Simulation summary

formula; space group; theory; valence of the f ion in the Hubbard-I limit
europium(II) orthophosphate; No. 166; the Hubbard-I limit (on PBEsol, with multiplets scaled to measurement); 2